[r2SCAN+rVV10] Mo₄Rh₈Co₃Ni in Cm: magnetic moment = 0.29 μB per atom
[DFT-r2SCAN] Ta3CoAu2Zn6 in Cmmm (remark: not the ground state): magnetic moment = 0.13 μB per atom
[LDA+SOC] L10 PtFe in P4/mmm (remark: not the ground state): magnetic moment = 0.00 μB per atom; vs experimental value: net moment 1.7 μB/atom
[DFT-PBEsol] FeCo₃Si₂ in C2/m, at 10 gigapascals: magnetic moment = 0.58 μB per atom
[MS1] SrAu₃Ni₂ in P6/mmm: magnetic moment = 0.10 μB per atom
[DFT (LDA)] USn₃ in Pm3̄m (remark: not the ground state; doubtful: a missing or small moment may come from starting with too little spin, or none): magnetic moment = 0.00 μB per atom
[DFT (LDA)] VHf₃S₄Te₄ in P3m1, shear strain of +1.2% between the [112̄0] and [0001] directions: magnetic moment = 0.10 μB per atom
[DFT-PBEsol] AgTlMnTe₂ in F222, at 1 gigapascals: magnetic moment = 0.00 μB per atom
[HSE12s] CrSbS₂ in C2/m: magnetic moment = 0.00 μB per atom
[DFT-r2SCAN] K₂MnGeF₆ in R3̄, (0001) in-plane biaxial strain of -1%: magnetic moment = 0.50 μB per atom
[DFT (LDA)] Li₅RhO₄ in C2/m: magnetic moment = 0.20 μB per atom
[AM05+SOC] NbRuCoGa in F4̄3m, at the lattice parameters of NbRuCoAl: magnetic moment = 0.25 μB per atom
[PBEsol+SOC] KU₂Te₆ in Immm: magnetic moment = 0.33 μB per atom
[DFT-HSE06] CsMnBr₃ in P6₃/mmc, (0001) in-plane biaxial strain of -2% (remark: not the ground state): magnetic moment = 1.00 μB per atom
[r2SCAN+rVV10] CoPt₇ in Fm3̄m: magnetic moment = 0.57 μB per atom
[PBEsol+SOC] SmInTe2 in R-3m: magnetic moment = 1.37 μB per atom
[DFT-PBEsol] Ta₃TiMn₈Ga₄ in Pm3̄m: magnetic moment = 0.55 μB per atom
[mBEEF] NpSe₂ in P4/nmm: magnetic moment = 1.29 μB per atom
[DFT-HSE06] Cu₂Nb₂O₇ in C2/m: magnetic moment = 0.18 μB per atom
[DFT-PBEsol] SmTi2AlN in P4/mmm: magnetic moment = 1.20 μB per atom
[DFT-HSE06] VCo₂Pb in Fm3̄m (remark: doubtful: the cell isn't fully relaxed): magnetic moment = 0.94 μB per atom
[DFT-PBEsol] α-Sr₂VO₄, (100) in-plane biaxial strain of -1.5%: magnetic moment = 0.12 μB per atom
[r2SCAN-L] RuCrCoGa in F-43m: magnetic moment = 0.52 μB per atom
[DFT-HSE06] Co₂Rh₃Pt₂ in C2/m: magnetic moment = 1.16 μB per atom
[DFT-r2SCAN] La₂Mn₃ZnSi₄ in P4̄m2, FM spin arrangement: magnetic moment = 1.06 μB per atom
[r2SCAN+D3(BJ)] CuSnO2 in C2/m, -1.5% biaxial strain in the (010) plane: magnetic moment = 0.00 μB per atom
[HSE12s] Co₄NiPt₄Cu in Cm, at 6 gigapascals: magnetic moment = 1.08 μB per atom
[PBEsol+SOC] WFe2Ni in P4/mmm: magnetic moment = 0.41 μB per atom
[AM05+U+SOC] LiRuSi₂O₆ in R3: magnetic moment = 0.10 μB per atom
[DFT-r2SCAN] TiAg5 in P4/mmm: magnetic moment = 0.23 μB per atom
[DFT-PBEsol] LiCrS₂ in C2/m: magnetic moment = 0.00 μB per atom
[DFT (LDA)] Cu3Sn4GeO8 in Pm, at 3 GPa: magnetic moment = 0.06 μB per atom